Within MACE-MPA-0+D3(BJ) (machine-learned potential), Sc$_{3}$In$_{2}$N$_{5}$ (scandium indium nitride) [R$\bar{3}$m] (biaxially strained by -1.5% in the (0001) plane) is found to have a cell volume per atom of 11.5 Å³ per atom.

Within GGA-PBEsol, Pb$_{3}$Se$_{2}$Te [P$\bar{3}$m1] (biaxially strained by -0.75% in the (0001) plane) is found to have a calculated band gap E$_{g}$ of 0.20 eV.

Within TPSS, SmLuCl6 [P-6] is found to have a net spin moment of 0.62 μB per atom.

the Al-Ag-In compound Al$_{2}$Ag$_{3}$In$_{3}$ [P$\bar{6}$m2] (in the unit cell of Mg$_{2}$Ag$_{3}$In$_{3}$) was studied in GGA-PBE, where its density of electronic states g(E) within roughly 0.2 eV on either side of the Fermi level equals 0.422 states/eV per atom.

Ba$_{2}$BiTaO$_{6}$ (barium bismuth tantalum oxide) [P4/mmm] was studied in PW91, where its density of electronic states g(E) within roughly 0.2 eV on either side of the Fermi level equals 0.093 states/eV per atom.

Within WC, NiCuIn [P63/mmc] (remark: doubtful: it includes the strain energy of another functional's geometry) is found to have a ΔE$_{f}$ of 0.01 eV per atom.

tetragonal BaTiO3 [P4mm] (+1.5% biaxial strain in the (100) plane, other dimensions held) was studied in rigid-ion Morse (force field) (remark: doubtful), where its E$_{strained}$ − E$_{unstrained}$ equals 6.104 meV atom⁻¹ and its mean in-plane normal stress in the tension-positive convention equals 4.886 GPa.

Within PET-OMat-S (machine-learned potential), TaSi$_{3}$C$_{2}$Ge$_{2}$ [Pm] is found to have a G$_{H}$ of 69.77 GPa and a Young's modulus (Voigt–Reuss–Hill average) of 178.0 GPa.

Experimentally, MgZnO2 (alloy, P63mc) has a band gap of 4.5 eV (film). Within HSE06@PBE, MgZnO2 [R-3m] is found to have a calculated direct band gap of 5.152 eV.

Within GGA-PBE, MgO [Fm-3m] (-1.6% biaxial strain in the (001) plane) is found to have a CBM effective mass of 0.35 m0.

Pb$_{3}$GeS$_{2}$Te$_{2}$ [P4/mmm] was studied in revTPSS (remark: doubtful: the gap is so narrow that the bands may be crossed or inverted), where its calculated direct band gap equals 0.047 eV.

In the lab, unstrained ZrTiO4 (orthorhombic, Pbcn) shows a density of 5.06 g/cm³. Within GGA-PBE, ZrTiO$_{4}$ (zirconium titanium oxide) [Cmmm] (biaxially strained by -1.6% in the (100) plane) is found to have an a of 6.758 angstrom, a unit cell dimension b of 6.671 angstrom, a lattice parameter c of 3.083 angstrom, a density ρ of 4.853 g cm⁻³, a mean distance to the closest neighbouring atom of 1.998 angstrom and a distance from oxygen to the closest atom in its first coordination shell of 1.980 angstrom.

Ni$_{3}$Pd$_{3}$GeSi$_{2}$ [P$\bar{6}$] (biaxially strained by -2% in the (0001) plane) was studied in WC (remark: doubtful), where its E$_{strained}$ − E$_{unstrained}$ equals 5.890 meV atom⁻¹.

Ba$_{4}$Zn$_{2}$AsPBi$_{2}$ [Cm] (biaxially strained by +3% in the (001) plane) was studied in HSE06@PBE, where its calculated direct band gap equals 0.850 eV.

Within MACE-MPA-0 (machine-learned potential), ordered GeS<sub>0.25</sub>Se<sub>0.25</sub>Te<sub>0.5</sub> [P1, #1] (remark: doubtful: it includes the strain energy of another functional's geometry) is found to have a ΔE$_{f}$ of -0.13 eV per atom.

Within GGA-PBE, SeMoO$_{6}$ [P4/mmm] is found to have a density of electronic states g(E) within roughly 0.2 eV on either side of the Fermi level of 0.519 states/eV per atom.

AlInN$_{2}$ (aluminum indium nitride) [R$\bar{3}$m] (+0.75% strain applied along the [0001] axis) was studied in LDA, where its low-frequency dielectric constant equals 28.0.

Within PET-OMAD-S (machine-learned potential), TaVN$_{2}$ (tantalum vanadium nitride) [Imm2] (-3% strain applied along the [010] axis) is found to have an E$_{strained}$ − E$_{unstrained}$ of 19.16 meV atom⁻¹ and a tension-positive uniaxial stress of -21.93 GPa.

Within GGA-PBE, a sheet of VCrCl6 (-1% uniaxial strain in its plane, at right angles to a shortest lattice vector) is found to have a maximum local spin moment of 3.015 μ_B.

Experiment gives unstrained MoS2 (P63/mmc) a highest zone-centre phonon of 470 cm⁻¹ (300 K, infrared reflectivity). Within LDA, 3R-MoS2 [R3m] (+0.75% biaxial strain in the (0001) plane) (remark: without LO-TO splitting) is found to have a highest optical phonon frequency at Γ of 467 1/cm.

the Ni-Cu-Al compound NiCu$_{2}$Al [R$\bar{3}$m] was studied in vdW-DF-cx, where its density of electronic states g(E) within roughly 0.2 eV on either side of the Fermi level equals 0.604 states/eV per atom and its avg. Fermi velocity v$_{F}$ equals 4.390 10⁵ m/s.

alpha-MoNa$_{2}$O$_{4}$ (-0.5% strain applied along the [001] axis) was studied in r²SCAN, where its E$_{strained}$ − E$_{unstrained}$ equals 0.105 meV atom⁻¹ and its tension-positive uniaxial stress equals -0.500 GPa.

Within WC, GaAl2As3 [P3m1] is found to have a frequency of the lowest Γ-point optical mode (negative values denote imaginary frequencies) of 58.34 1/cm.

Experiment gives CdS (hawleyite, F-43m) at ambient pressure a refractive index of 2.5 (at 589 nm). Experiment gives CdS (zincblende, F-43m) at ambient pressure an electronic permittivity of 5.27. zinc-blende CdS [F$\bar{4}$3m] (P = 1 GPa) was studied in GGA-PBEsol (remark: doubtful), where its relative permittivity ε$_{r}$ (electronic contribution, averaged over directions) equals 6.502 and its directionally averaged long-wavelength refractive index equals 2.550.

Within PET-OMat-S (machine-learned potential), Mg$_{2}$SSe [R$\bar{3}$m] (biaxially strained by +1.2% in the (11$\bar{2}$0) plane) is found to have an E$_{strained}$ − E$_{unstrained}$ of 2.323 meV atom⁻¹ and a mean in-plane normal stress in the tension-positive convention of 1.587 GPa.

Within rev-vdW-DF2, FeSe (iron selenide) [Cmme] (biaxially strained by +1.5% in the (001) plane) is found to have a maximum first-shell Fe–neighbour separation r$_{max}$ of 2.629 angstrom and an out-of-plane strain normal to (001) of -1.506 %.

SiWO$_{5}$ [Pmmm] (P = 8 GPa) was studied in r²SCAN, where its density ρ equals 6.188 g cm⁻³, its mean distance to the closest neighbouring atom equals 1.791 angstrom and its average Si-site bond length (5 nearest neighbors) equals 1.801 angstrom.

Within MACE-MPA-0 (machine-learned potential), W3Pt2Al4 [C222] is found to have a cell volume per atom of 15.1 Å³ per atom.

Measurements on HfSi (Pnma) find a = 6.889, b = 3.772, c = 5.223 Å (diffraction, on the paper's own axes). Measurements on unstrained HfSi (FeB type, Pnma) find a density of 10.27 g/cm³. Within r²SCAN, FeB-type HfSi (-1% strain applied along the [100] axis) is found to have an a of 6.793 angstrom, a unit cell dimension b of 3.786 angstrom, a lattice parameter c of 5.229 angstrom, a density ρ of 10.20 g cm⁻³, a mean distance to the closest neighbouring atom of 2.575 angstrom and a distance from hafnium to the closest atom in its first coordination shell of 2.695 angstrom.

brownmillerite Sr2In2O5 [Ima2] was studied in TPSS (remark: doubtful), where its reciprocal of the direction-averaged inverse hole effective mass equals 0.747 m0.

the Mn-Fe-Pd compound Mn$_{2}$FePd$_{3}$ [Cmmm] was studied in GGA-PBEsol, where its cell volume per atom equals 13.9 Å³ per atom.

NiCoSi (nickel cobalt silicide) [Pnma] was studied in GGA-PBE, where its cell volume per atom equals 10.9 Å³ per atom.